DFT results

Experiment gives BaLi2GeSe4 (I-42m) a density of 4.431 g/cm³ (tetragonal, calculated from X-ray cell) and a = 6.979, c = 8.303 Å (tetragonal). Within DFT (PBEsol), tetragonal BaLi2GeSe4 (space group I-42m) is found to have a density of 4.498 g/cm³, a mean distance to the nearest neighbour of 2.541 Å, a lattice constant a of 6.957 Å, a lattice constant c of 8.234 Å and a mean distance from Li to its 5 nearest neighbours of 2.896 Å.
Cd substituting for Mg (site 3 of 3) in LiMg7 (space group P-6m2) (under +0.5% of biaxial strain in the (0001) plane, 1 in 21) was studied in DFT (PBEsol), where its substitution energy equals -0.24 eV.
Within r2SCAN+D3(BJ)-ATM, a neutral native In interstitial (In_i) in orthorhombic InGaAlSb3 (space group Imm2) (30 atoms/cell) is found to have a calculated widest gap near the Fermi level of 0.793 eV and a calculated gap between filled and empty levels of 0.000 eV.
Within DFT (PBEsol), a neutral native W interstitial (W_i) in epsilon-Fe2N-type ditungsten carbide (27 atoms/cell) is found to have a density of states within about 0.4 eV of the Fermi level of 0.457 states/eV per atom.
Within DFT (PBEsol), a (11-20)-oriented surface of trigonal ordered HgS0.5Se0.5 (space group P3m1) (film 8.5 angstroms in thickness) is found to have a surface energy of 0.16 J/m².
A (110)-oriented surface of L10 NiMn (film 6.1 angstroms in thickness) was studied in DFT (PBE), where its work function equals 4.51 eV.
A neutral N vacancy (site 1 of 2) in GaAlN2 (space group Pmc21) (32-atom cell, from the pure elements) was studied in DFT (PBE), where its defect formation energy equals 4.58 eV.
A (010)-oriented surface of monoclinic ordered ZrSi0.5Ge0.5 (space group P21/m) (film 7.7 angstroms in thickness) was studied in rev-vdW-DF2, where its density of states within about 0.2 eV of the Fermi level equals 0.531 states/eV per atom.
Experiment gives Na2SO4 (Fddd) a volume of 12.67 Å³/atom (diffraction). sodium sulfate-V was studied in PET-OMat-S (machine-learned potential), where its volume equals 13.1 Å³ per atom.
A (10-10)-oriented surface of trigonal Hf2ZrC3 (space group P-3m1) (film 5.7 angstroms in thickness) was studied in DFT (PBEsol), where its surface energy equals 4.14 J/m².
Within PBE+D3(BJ), a sheet of AuCuO4F2 (space group C2) (1 layer) is found to have a cleavage energy of 0.25 J/m².
A neutral missing O atom (v_O) (site 2 of 8) in triclinic Ge2SnSiO8 (space group P1) (36 atoms/cell) was studied in DFT (PBEsol), where its mean outward shift of the defect site's first shell of neighbours equals -0.254 Å and its largest shift of a host atom equals 0.686 Å.
The (010) surface of Ta3CN2 (space group Amm2) (9.2 Å film) was studied in DFT-LDA, where its density of states within about 0.2 eV of the Fermi level equals 0.508 states/eV per atom.
Within DFT (PBEsol), a (110)-oriented surface of tetragonal ZrTi2N3 (space group I4/mmm) (film 8.7 angstroms in thickness) is found to have a surface energy of 1.45 J/m².
A neutral missing C atom (v_C) (site 1 of 3) in rhombohedral Ti8C5 (space group R-3m) (26 atoms/cell) was studied in DFT (PBEsol), where its density of states within about 0.4 eV of the Fermi level equals 0.614 states/eV per atom.
Within revTPSS, the neutral O interstitial (O_i) in orthorhombic TaMoN2 (space group Pmm2) (32 atoms/cell) is found to have a density of states within about 0.4 eV of the Fermi level of 0.389 states/eV per atom.
Within DFT (PBE), hexagonal HfWN2 (space group P-6m2) is found to have a bulk modulus of 292 GPa.
A substitutional As impurity at the Si site (As_Si) (site 4 of 5) in triclinic ordered Sn0.375Si0.625 (space group P1) (site fraction 1/20) was studied in PET-OMAD-S (machine-learned potential), where its substitution energy equals 0.29 eV.
Within RPBE, tetragonal Li4Na2HgPb (space group P4/mmm) (remark: doubtful: it includes the strain energy of another functional's geometry) is found to have an energy of mixing from Li2NaPb and Li2NaHg in the Fm-3m structure of 5.600 meV/atom.
A (0001)-oriented surface of hcp copper (film 6.2 angstroms in thickness) was studied in optB88-vdW (remark: doubtful), where its density of states within about 0.2 eV of the Fermi level equals 0.345 states/eV per atom.
A substitutional As impurity at the O site (As_O) (next to 1 Nb and 2 W) in orthorhombic Nb2WMoO8 (space group Pmmm) (As doping level: 4.17%) was studied in DFT (PBEsol), where its density of states within about 0.4 eV of the Fermi level equals 0.463 states/eV per atom.
A (100)-oriented surface of orthorhombic SnHfO4 (space group Cmmm) (film 10.2 angstroms in thickness) was studied in DFT-LDA, where its electron affinity equals 6.47 eV.
Within r2SCAN meta-GGA, ThSbTe (space group P4/nmm) is found to have a lattice constant a of 4.451 Å and a lattice constant c of 9.172 Å.
Measurements on CdS (P63mc) find a formation enthalpy of -144 kJ/mol (298 K). wurtzite CdS (space group P63mc) was studied in r2SCAN meta-GGA, where its energy of formation equals -0.83 eV per atom.